hexagonal SrPt3Sn2 (No. 191) by TM → V/N 20.7 Å3/atom
chalcopyrite ZnGeAs2 (I-42d) by GGA-PBEsol → V/N 22.4 Å3/atom; vs measured: volume = 22.40 Å³/atom (diffraction)
rhombohedral Cu3NbSe3Te (No. 160) by PET-OMAD-S (machine-learned potential) → V/N 22.6 Å3/atom
tetragonal CaPdCuP2 (No. 119) by PET-OMat-S (machine-learned potential) → V/N 16.4 Å3/atom
rhombohedral BaGa2H6 (No. 160) by rVV10 → V/N 16.0 Å3/atom
trigonal GaSb3As4 (No. 164) by DFT-LDA → V/N 23.0 Å3/atom
tetragonal K3VO8 (No. 121) by LDA+U → V/N 12.9 Å3/atom
tetragonal Na2Bi2O2SSe (No. 99) by PET-OMAD-S+D3(BJ) (machine-learned potential) → V/N 18.1 Å3/atom
Cu2SiO3 (Cmc21), +1.6% biaxial strain in the (100) plane by r2SCAN+D3(BJ) → V/N 12.5 Å3/atom
Cs3LuBrCl5 (P1) by GGA-PBEsol → V/N 37.5 Å3/atom
tetragonal CaLiSb (No. 139) by HSE06 hybrid DFT → V/N 26.3 Å3/atom
monoclinic Cs2ZrBrCl5 (No. 8) by GGA-PBEsol → V/N 31.1 Å3/atom